Simulation summary

When NaCl (Fm-3m) is measured, the volume is 22.42 Å³/atom (295 K, diffraction).
Q: What does GGA-PBEsol give for B1 table salt?
A: The cell volume per atom is 21.9 Å^3/atom.

Task: estimate the GGA-PBEsol result for ordered Sn0.5Si0.5O2 (space group No. 109).
Answer: formation energy per atom -2.17 eV per atom

Q: What does GGA-PBE give for a BaLi4N2(110) slab (space group No. 141) (t_film = 6.8 Å) (remark: doubtful: it includes the strain energy of another functional's geometry)?
A: The surface energy σ is 1.03 J/m2.

In the lab, Sn3N4 (γ, spinel, Fd-3m) shows a band gap of 1.55 eV.
Q: What does PBE0@PBE give for beta-tin(IV) nitride?
A: The calculated largest Eg near the Fermi energy is 1.956 eV and the calculated energy separation between the highest filled and lowest empty states is 1.956 eV.

Q: What does PET-MAD-S 1.6 (machine-learned potential) give for BaSrSi12 (space group Amm2)?
A: The vt (polycrystal) is 3.742 km/s and the θD from the mean sound velocity is 457.7 K.

Task: estimate the r²SCAN result for HfGe3Si4O16 (space group P1).
Answer: cell volume per atom 16.3 Å^3/atom

Task: estimate the GGA-PBEsol result for Sn substituting for Si in Heusler Co2MnSi (space group Fm-3m) (1 in 8).
Answer: ΔE_sub 1.84 eV

Q: What does rev-vdW-DF2 give for a neutral single vacancy (V(C)) (site 1 of 2) in carbon (space group No. 12) (supercell of 36 atoms)?
A: The mean outward displacement of first-shell atoms from the defect site is 0.047 Å and the largest displacement magnitude among host-lattice atoms is 0.057 Å.